{"compound": "(010)-oriented BiISe surface", "space_group": "Pnma", "system": "d_slab = 6.3 Å", "method": "LDA", "electron affinity (EA) [eV]": 4.4, "measured": "BiISe (Pnma): electron affinity 4.1 eV (film, UPS ionisation energy minus the measured optical gap)"}
{"compound": "SnBi2As", "space_group": "C2/m", "method": "r2SCAN", "near-Fermi-level density of states (DOS, window half-width ≈ 0.4 eV) [states/eV per atom]": 0.520}
{"compound": "SbZr2", "space_group": "I4/mmm", "system": "neutral V(Zr) defect (8-fold site), supercell size: 30 atoms, chemical potential limit: Zr-rich", "method": "LDA", "remark": "doubtful: it includes the strain energy of another functional's geometry", "defect formation energy [eV]": 1.9}
{"compound": "CdO3Zn2", "space_group": "Cc", "system": "neutral V(Cd) defect, 36-site supercell", "method": "DD-PBE0", "theoretical largest energy gap near the Fermi level [eV]": 1.186, "theoretical E_LUMO − E_HOMO [eV]": 0.000, "M_tot per cell [μB]": 2, "highest spin moment of any atom [μB]": 0.378}
{"compound": "InIrO4", "space_group": "P21/c", "system": "N(O) defect (next to 2 In and 1 Ir), on 1 of 16 sublattice sites", "method": "MS-PBEl", "remark": "doubtful: it includes the strain energy of another functional's geometry", "energy of substitution [eV]": 3.5}
{"compound": "ordered Hf0.75Zr0.25S1.75Se0.25", "space_group": "P3m1", "system": "Sn(Hf) defect (site 2 of 3), on 1 of 12 sublattice sites", "method": "vdW-DF-cx", "theoretical E_LUMO − E_HOMO [eV]": 0.000}
{"compound": "(110)-oriented CTiZr surface", "space_group": "C2/m", "system": "d_slab = 12.2 Å", "method": "PBEsol", "near-Fermi-level density of states (DOS, window half-width ≈ 0.2 eV) [states/eV per atom]": 0.798}
{"compound": "Hf3InRh4", "space_group": "R-3m", "system": "neutral V(Hf) defect (14-fold site), supercell size: 32 atoms, reference: pure elements", "method": "TM", "remark": "doubtful: it includes the strain energy of another functional's geometry", "defect formation energy [eV]": 3.0}
{"compound": "AgMg4Pt2", "space_group": "R-3m", "system": "Ni(Ag) defect, on 1 of 4 sublattice sites", "method": "r2SCAN", "near-Fermi-level density of states (DOS, window half-width ≈ 0.4 eV) [states/eV per atom]": 0.343}
{"compound": "ordered Y2Si1.5Ge0.5O7", "space_group": "P21", "method": "SevenNet-0+D3(BJ) (machine-learned potential)", "G_H [GPa]": 59.51, "Hill-averaged Young's modulus [GPa]": 156.9, "max. Γ phonon freq. (computed cell) [1/cm]": 985.1, "energy relative to the composition-weighted average of Y2Ge2O7 and Y2Si2O7 in their P43212 forms [meV atom⁻¹]": 2.664, "Poisson's ratio (Voigt–Reuss–Hill average)": 0.319, "polycrystalline longitudinal sound velocity [km s⁻¹]": 7.103}
{"compound": "Ir2Si", "space_group": "Pnma", "system": "Ga(Si) defect, on 1 of 8 sublattice sites", "method": "r2SCAN+SOC", "near-Fermi-level density of states (DOS, window half-width ≈ 0.4 eV) [states/eV per atom]": 0.453}
{"compound": "(100)-oriented Co4IrRh2 surface", "space_group": "C2/m", "system": "d_slab = 4.2 Å", "method": "HSE12s", "remark": "doubtful", "work function Φ [eV]": 4.4}
{"compound": "C2N2NbZr3", "space_group": "R-3m", "system": "Ta(Nb) defect, on 1 of 4 sublattice sites", "method": "HSE06", "remark": "doubtful: it includes the strain energy of another functional's geometry", "energy of substitution [eV]": -0.2}
{"compound": "Nb4NiGa", "space_group": "P4/mcc", "method": "LDA", "near-Fermi-level density of states (DOS, window half-width ≈ 0.4 eV) [states/eV per atom]": 0.876}
{"compound": "(110)-oriented Co3Fe4Ni2Pt surface", "space_group": "P4mm", "system": "d_slab = 6.0 Å", "method": "HSE06", "net magnetic moment μ [μ_B/atom]": 2.0}
{"compound": "CsSnTe2S", "space_group": "P-1", "method": "PBEsol", "formation energy per atom [eV atom⁻¹]": -0.6}
{"compound": "Ge4Ni3PtRu3", "space_group": "P3m1", "system": "neutral O(i) defect, supercell size: 33 atoms, reference: pure elements", "method": "SOGGA", "remark": "doubtful: it includes the strain energy of another functional's geometry", "defect formation energy [eV]": -1.9}
{"compound": "AgFeZr4", "space_group": "P4/mcc", "method": "PET-OMat-S (machine-learned potential)", "bulk modulus K [GPa]": 97}
{"compound": "(010)-oriented O2SrZn surface", "space_group": "Pnma", "system": "d_slab = 8.3 Å", "method": "r2SCAN+D4", "electron affinity (EA) [eV]": 2.3}
{"compound": "wurtz-stannite Cu2HgS4Si", "system": "Te(S) defect (site 3 of 3), on 1 of 16 sublattice sites", "method": "LDA", "remark": "doubtful: it includes the strain energy of another functional's geometry", "energy of substitution [eV]": 1.3}
{"compound": "CsNaPtAs2", "space_group": "Cmcm", "system": "(100) surface, 6.8 Å film", "method": "PBEsol", "electron affinity (EA) [eV]": 1.1}
{"compound": "Pd4PtSe8", "space_group": "R-3m", "method": "MS0", "near-Fermi-level density of states (DOS, window half-width ≈ 0.4 eV) [states/eV per atom]": 0.349}
{"compound": "BaMnO6Pt", "space_group": "P312", "method": "PBEsol", "remark": "without LO-TO splitting", "highest optical phonon frequency at Γ [1/cm]": 662}
{"compound": "I3Ru", "space_group": "P-31m", "system": "two-dimensional (2D) nanosheet, layer number N = 1", "method": "r2SCAN", "net magnetic moment μ [μ_B/atom]": 0.2}
{"compound": "(11-20)-oriented Ga4HgP4Se surface", "space_group": "R3m", "system": "d_slab = 3.9 Å", "method": "HISS+SOC", "ionization potential [eV]": 6.4}
{"compound": "ordered In0.25Al0.75P0.5As0.5", "space_group": "P3m1", "system": "Se(P) defect (next to 1 Al and 3 In), on 1 of 18 sublattice sites", "method": "r2SCAN", "energy of substitution [eV]": 0.7}
{"compound": "Ge4Ru3W", "space_group": "R3", "system": "neutral Ge(W) defect, 32-site supercell", "method": "PBEsol", "near-Fermi-level density of states (DOS, window half-width ≈ 0.4 eV) [states/eV per atom]": 0.565}
{"compound": "CaCu2Ge2Sc", "space_group": "P-3m1", "system": "Ga(Ge) defect, 12.5% Ga doping", "method": "r2SCAN", "a [Å]": 4.224, "lattice constant c [Å]": 7.066, "mean dopant–neighbour distance over the 3 closest atoms [Å]": 2.431, "ΔV_atom/V_atom [%]": 0.082}
{"compound": "Ir", "system": "Y(Ir) defect, on 1 of 27 sublattice sites", "method": "r2SCAN", "near-Fermi-level density of states (DOS, window half-width ≈ 0.4 eV) [states/eV per atom]": 0.917}
{"compound": "CsZnCd3PAs2", "space_group": "Fmmm", "method": "N12", "formation energy per atom [eV atom⁻¹]": -0.2}
{"compound": "(11-20)-oriented Ba2NiP surface", "space_group": "R3m", "system": "d_slab = 6.1 Å", "method": "PBEsol+DMFT", "largest long-lived d-shell local moment in the paramagnetic state [μB]": 0.010, "largest instantaneous d-shell moment m_inst [μB]": 0.909, "quasiparticle mass renormalization": 1.030}
{"compound": "IrKS2", "system": "(11-20) thin film, ≈11-Å-thick layer with the outermost K substituted by Cs, indices in the ordered crystal's lattice basis", "method": "HSE06", "ionization potential [eV]": 3.2}